DFT results

Calculations on L10 PtHg with r²SCAN yield a lowest principal value of ρe-ph at 300 K from the r2SCAN functional of 2.97 uOhm cm, a resistivity anisotropy ρ_max/ρ_min (r2SCAN) of 2.08, a Ziman resistivity ρe-ph at T = 77 K (r²SCAN) of 1.02 uOhm cm, a temperature coefficient of the phonon-limited resistivity at 300 K in r2SCAN of 0.340 % per K, a Drude relaxation time at 300 K (r2SCAN) of 22.2 fs and an intraband plasma energy at the r2SCAN level of 6.97 eV.

With r²SCAN, we obtain for orthorhombic Pt3In2Sb (space group Cmcm) a lowest principal value of ρe-ph at 300 K from the r2SCAN functional of 11.33 uOhm cm, a resistivity anisotropy ρ_max/ρ_min (r2SCAN) of 1.62, a Ziman resistivity ρe-ph at T = 77 K (r²SCAN) of 2.70 uOhm cm, a temperature coefficient of the phonon-limited resistivity at 300 K in r2SCAN of 0.346 % per K, a Drude relaxation time at 300 K (r2SCAN) of 11.8 fs and an intraband plasma energy at the r2SCAN level of 5.58 eV.

With r²SCAN, we obtain for LaCu2Al3 (space group P6/mmm) a lowest principal value of ρe-ph at 300 K from the r2SCAN functional of 16.21 uOhm cm, a resistivity anisotropy ρ_max/ρ_min (r2SCAN) of 1.00, a Ziman resistivity ρe-ph at T = 77 K (r²SCAN) of 2.61 uOhm cm, a temperature coefficient of the phonon-limited resistivity at 300 K in r2SCAN of 0.367 % per K, an electron momentum relaxation time at 300 K (Drude model) of 15.1 fs and an intraband plasma energy at the r2SCAN level of 4.46 eV.

Calculations on tetragonal LaZn2Si2 (space group I4/mmm) with r²SCAN yield a lowest principal value of ρe-ph at 300 K from the r2SCAN functional of 12.50 uOhm cm, a resistivity anisotropy ρ_max/ρ_min (r2SCAN) of 2.48, a Ziman resistivity ρe-ph at T = 77 K (r²SCAN) of 3.36 uOhm cm, a temperature coefficient of the phonon-limited resistivity at 300 K in r2SCAN of 0.367 % per K, a Drude relaxation time at 300 K (r2SCAN) of 8.4 fs and an intraband plasma energy at the r2SCAN level of 5.31 eV.

Calculations on antiperovskite Nd3InN with r²SCAN yield a lowest principal value of ρe-ph at 300 K from the r2SCAN functional of 31.85 uOhm cm.

With r²SCAN, we obtain for MgHf5N6 (space group C2/m) a lowest principal value of ρe-ph at 300 K from the r2SCAN functional of 17.98 uOhm cm.

With r²SCAN, we obtain for ScBeB4 (space group Cmmm) a lowest principal value of ρe-ph at 300 K from the r2SCAN functional of 4.65 uOhm cm, a resistivity anisotropy ρ_max/ρ_min (r2SCAN) of 4.64, a Ziman resistivity ρe-ph at T = 77 K (r²SCAN) of 0.23 uOhm cm, a phonon-limited TCR at 300 K of 0.568 % per K, a Drude relaxation time at 300 K (r2SCAN) of 21.6 fs and an intraband plasma energy at the r2SCAN level of 4.98 eV.

With r²SCAN, we obtain for tetragonal SrRhGa2Al4 (space group P4/mmm) a lowest principal value of ρe-ph at 300 K from the r2SCAN functional of 10.56 uOhm cm, a resistivity anisotropy ρ_max/ρ_min (r2SCAN) of 2.09, a Ziman resistivity ρe-ph at T = 77 K (r²SCAN) of 1.63 uOhm cm, a temperature coefficient of the phonon-limited resistivity at 300 K in r2SCAN of 0.380 % per K, a Drude relaxation time at 300 K (r2SCAN) of 14.4 fs and an intraband plasma energy at the r2SCAN level of 5.15 eV.

With r²SCAN, we obtain for hexagonal Ti4PdB6 (space group P-6m2) a lowest principal value of ρe-ph at 300 K from the r2SCAN functional of 44.95 uOhm cm, a resistivity anisotropy ρ_max/ρ_min (r2SCAN) of 3.01, a Ziman resistivity ρe-ph at T = 77 K (r²SCAN) of 7.96 uOhm cm, a temperature coefficient of the phonon-limited resistivity at 300 K in r2SCAN of 0.392 % per K, a Drude relaxation time at 300 K (r2SCAN) of 8.5 fs and an intraband plasma energy at the r2SCAN level of 3.16 eV.

Calculations on hexagonal Sc2BiSe (space group P63/mmc) with r²SCAN yield a lowest principal value of ρe-ph at 300 K from the r2SCAN functional of 37.06 uOhm cm, a resistivity anisotropy ρ_max/ρ_min (r2SCAN) of 5.04, a resistivity due to phonon scattering at 77 K, calculated with Ziman's formula of 7.40 uOhm cm, a temperature coefficient of the phonon-limited resistivity at 300 K in r2SCAN of 0.365 % per K, a Drude relaxation time at 300 K (r2SCAN) of 9.7 fs and an intraband plasma energy at the r2SCAN level of 3.17 eV.

With r²SCAN, we obtain for tetragonal NbBi (space group P4/nmm) a lowest principal value of ρe-ph at 300 K from the r2SCAN functional of 36.91 uOhm cm, a resistivity anisotropy ρ_max/ρ_min (r2SCAN) of 2.95, a Ziman resistivity ρe-ph at T = 77 K (r²SCAN) of 8.89 uOhm cm, a temperature coefficient of the phonon-limited resistivity at 300 K in r2SCAN of 0.351 % per K, a Drude relaxation time at 300 K (r2SCAN) of 8.0 fs and an intraband plasma energy at the r2SCAN level of 3.58 eV.

With r²SCAN, we obtain for orthorhombic Pt2HgSb (space group Pbcm) a lowest principal value of ρe-ph at 300 K from the r2SCAN functional of 14.96 uOhm cm.

With r²SCAN, we obtain for hexagonal LiC8 (space group P6/mmm) a lowest principal value of ρe-ph at 300 K from the r2SCAN functional of 2.64 uOhm cm, a resistivity anisotropy ρ_max/ρ_min (r2SCAN) of 7.75, a Ziman resistivity ρe-ph at T = 77 K (r²SCAN) of 0.27 uOhm cm, a temperature coefficient of the phonon-limited resistivity at 300 K in r2SCAN of 0.645 % per K, a Drude relaxation time at 300 K (r2SCAN) of 46.5 fs and an intraband plasma energy at the r2SCAN level of 5.32 eV.

Calculations on Ti3CN2 (space group C2/c) with r²SCAN yield a lowest principal value of ρe-ph at 300 K from the r2SCAN functional of 12.66 uOhm cm.

With r²SCAN, we obtain for hexagonal La2NbIr3Be12 (space group P6/mmm) a lowest principal value of ρe-ph at 300 K from the r2SCAN functional of 14.57 uOhm cm, a resistivity anisotropy ρ_max/ρ_min (r2SCAN) of 2.15, a resistivity due to phonon scattering at 77 K, calculated with Ziman's formula of 3.51 uOhm cm, a temperature coefficient of the phonon-limited resistivity at 300 K in r2SCAN of 0.398 % per K, a Drude relaxation time at 300 K (r2SCAN) of 12.8 fs and an intraband plasma energy at the r2SCAN level of 4.11 eV.

With r²SCAN, we obtain for Mg2Hf2PdCdB6 (space group P3m1) a lowest principal value of ρe-ph at 300 K from the r2SCAN functional of 13.58 uOhm cm, a resistivity anisotropy ρ_max/ρ_min (r2SCAN) of 6.12, a Ziman resistivity ρe-ph at T = 77 K (r²SCAN) of 3.13 uOhm cm, a temperature coefficient of the phonon-limited resistivity at 300 K in r2SCAN of 0.402 % per K, an electron momentum relaxation time at 300 K (Drude model) of 16.1 fs and an intraband plasma energy at the r2SCAN level of 4.01 eV.

With r²SCAN, we obtain for Ti2Be2C3 (space group R-3m) a lowest principal value of ρe-ph at 300 K from the r2SCAN functional of 12.00 uOhm cm, a resistivity anisotropy ρ_max/ρ_min (r2SCAN) of 1.23, a Ziman resistivity ρe-ph at T = 77 K (r²SCAN) of 0.43 uOhm cm, a phonon-limited TCR at 300 K of 0.556 % per K, a Drude relaxation time at 300 K (r2SCAN) of 25.4 fs and an intraband plasma energy at the r2SCAN level of 3.88 eV.

Calculations on SrPt3Si (space group P4mm) with r²SCAN yield a lowest principal value of ρe-ph at 300 K from the r2SCAN functional of 8.04 uOhm cm, a resistivity anisotropy ρ_max/ρ_min (r2SCAN) of 1.30, a Ziman resistivity ρe-ph at T = 77 K (r²SCAN) of 1.77 uOhm cm, a temperature coefficient of the phonon-limited resistivity at 300 K in r2SCAN of 0.361 % per K, a Drude relaxation time at 300 K (r2SCAN) of 32.9 fs and an intraband plasma energy at the r2SCAN level of 3.95 eV.

Calculations on Sc2H2S (space group P-3m1) with r²SCAN yield a lowest principal value of ρe-ph at 300 K from the r2SCAN functional of 10.96 uOhm cm, a resistivity anisotropy ρ_max/ρ_min (r2SCAN) of 1.61, a Ziman resistivity ρe-ph at T = 77 K (r²SCAN) of 1.21 uOhm cm, a temperature coefficient of the phonon-limited resistivity at 300 K in r2SCAN of 0.421 % per K, a Drude relaxation time at 300 K (r2SCAN) of 29.3 fs and an intraband plasma energy at the r2SCAN level of 3.37 eV.

With r²SCAN, we obtain for tetragonal NaCo2As2 (space group I4/mmm) a lowest principal value of ρe-ph at 300 K from the r2SCAN functional of 26.00 uOhm cm, a resistivity anisotropy ρ_max/ρ_min (r2SCAN) of 2.62, a Ziman resistivity ρe-ph at T = 77 K (r²SCAN) of 5.52 uOhm cm, a temperature coefficient of the phonon-limited resistivity at 300 K in r2SCAN of 0.360 % per K, an electron momentum relaxation time at 300 K (Drude model) of 13.0 fs and an intraband plasma energy at the r2SCAN level of 3.39 eV.

With r²SCAN, we obtain for hexagonal Ti2MoC2N (space group P63/mmc) a lowest principal value of ρe-ph at 300 K from the r2SCAN functional of 73.51 uOhm cm, a resistivity anisotropy ρ_max/ρ_min (r2SCAN) of 1.27, a Ziman resistivity ρe-ph at T = 77 K (r²SCAN) of 6.67 uOhm cm, a temperature coefficient of the phonon-limited resistivity at 300 K in r2SCAN of 0.441 % per K, a Drude relaxation time at 300 K (r2SCAN) of 5.1 fs and an intraband plasma energy at the r2SCAN level of 3.34 eV.

Calculations on hexagonal CrOs3B8 (space group P63/mmc) with r²SCAN yield a lowest principal value of ρe-ph at 300 K from the r2SCAN functional of 5.37 uOhm cm, a resistivity anisotropy ρ_max/ρ_min (r2SCAN) of 2.77, a Ziman resistivity ρe-ph at T = 77 K (r²SCAN) of 0.69 uOhm cm, a phonon-limited TCR at 300 K of 0.459 % per K, a Drude relaxation time at 300 K (r2SCAN) of 25.5 fs and an intraband plasma energy at the r2SCAN level of 4.52 eV.

Calculations on hexagonal zirconium mononitride (space group P63/mmc) with r²SCAN yield a lowest principal value of ρe-ph at 300 K from the r2SCAN functional of 18.28 uOhm cm, a resistivity anisotropy ρ_max/ρ_min (r2SCAN) of 2.63, a resistivity due to phonon scattering at 77 K, calculated with Ziman's formula of 2.13 uOhm cm, a temperature coefficient of the phonon-limited resistivity at 300 K in r2SCAN of 0.458 % per K, a Drude relaxation time at 300 K (r2SCAN) of 29.0 fs and an intraband plasma energy at the r2SCAN level of 2.33 eV. Experimentally, ZrN (Fm-3m) has a plasma energy of 7.66 eV (film, 295 K, Drude-Lorentz fit to published optical spectra).

Calculations on tetragonal ScHfN2 (space group P4/mmm) with r²SCAN yield a lowest principal value of ρe-ph at 300 K from the r2SCAN functional of 9.57 uOhm cm, a resistivity anisotropy ρ_max/ρ_min (r2SCAN) of 1.07, a Ziman resistivity ρe-ph at T = 77 K (r²SCAN) of 0.77 uOhm cm, a temperature coefficient of the phonon-limited resistivity at 300 K in r2SCAN of 0.472 % per K, a Drude relaxation time at 300 K (r2SCAN) of 10.3 fs and an intraband plasma energy at the r2SCAN level of 6.89 eV.

With r²SCAN, we obtain for trigonal Na5Ca2N (space group P-3m1) a lowest principal value of ρe-ph at 300 K from the r2SCAN functional of 3.54 uOhm cm.

Calculations on monoclinic Hf5O2N5 (space group C2/m) with r²SCAN yield a lowest principal value of ρe-ph at 300 K from the r2SCAN functional of 22.82 uOhm cm.

Calculations on orthorhombic nickel monophosphide (space group Pbca) with r²SCAN yield a lowest principal value of ρe-ph at 300 K from the r2SCAN functional of 36.71 uOhm cm, a resistivity anisotropy ρ_max/ρ_min (r2SCAN) of 1.28, a Ziman resistivity ρe-ph at T = 77 K (r²SCAN) of 4.85 uOhm cm, a phonon-limited TCR at 300 K of 0.392 % per K, a Drude relaxation time at 300 K (r2SCAN) of 18.0 fs and an intraband plasma energy at the r2SCAN level of 2.55 eV.

Calculations on Sc2Nb2SnC3 (space group P63/mmc) with r²SCAN yield a lowest principal value of ρe-ph at 300 K from the r2SCAN functional of 19.81 uOhm cm, a resistivity anisotropy ρ_max/ρ_min (r2SCAN) of 3.47, a Ziman resistivity ρe-ph at T = 77 K (r²SCAN) of 3.39 uOhm cm, a temperature coefficient of the phonon-limited resistivity at 300 K in r2SCAN of 0.406 % per K, a Drude relaxation time at 300 K (r2SCAN) of 11.9 fs and an intraband plasma energy at the r2SCAN level of 3.98 eV.

With r²SCAN, we obtain for orthorhombic Lu3GeSe2 (space group Immm) a lowest principal value of ρe-ph at 300 K from the r2SCAN functional of 16.72 uOhm cm, a resistivity anisotropy ρ_max/ρ_min (r2SCAN) of 1.20, a Ziman resistivity ρe-ph at T = 77 K (r²SCAN) of 3.33 uOhm cm, a temperature coefficient of the phonon-limited resistivity at 300 K in r2SCAN of 0.353 % per K, an electron momentum relaxation time at 300 K (Drude model) of 14.1 fs and an intraband plasma energy at the r2SCAN level of 4.32 eV.

Calculations on monoclinic Co2Sn5 (space group C2/c) with r²SCAN yield a lowest principal value of ρe-ph at 300 K from the r2SCAN functional of 36.13 uOhm cm.

Calculations on cubic lanthanum dihydride with r²SCAN yield a lowest principal value of ρe-ph at 300 K from the r2SCAN functional of 21.14 uOhm cm, a resistivity anisotropy ρ_max/ρ_min (r2SCAN) of 1.00, a Ziman resistivity ρe-ph at T = 77 K (r²SCAN) of 3.68 uOhm cm, a temperature coefficient of the phonon-limited resistivity at 300 K in r2SCAN of 0.390 % per K, a Drude relaxation time at 300 K (r2SCAN) of 14.7 fs and an intraband plasma energy at the r2SCAN level of 3.97 eV. As measured, LaH2 (Fm-3m) has a plasma energy of 3.88 eV (film, ellipsometry).

Calculations on Ni3Be4Si2 (space group R3m) with r²SCAN yield a lowest principal value of ρe-ph at 300 K from the r2SCAN functional of 8.72 uOhm cm, a resistivity anisotropy ρ_max/ρ_min (r2SCAN) of 1.57, a Ziman resistivity ρe-ph at T = 77 K (r²SCAN) of 0.94 uOhm cm, a temperature coefficient of the phonon-limited resistivity at 300 K in r2SCAN of 0.433 % per K, a Drude relaxation time at 300 K (r2SCAN) of 14.6 fs and an intraband plasma energy at the r2SCAN level of 5.80 eV.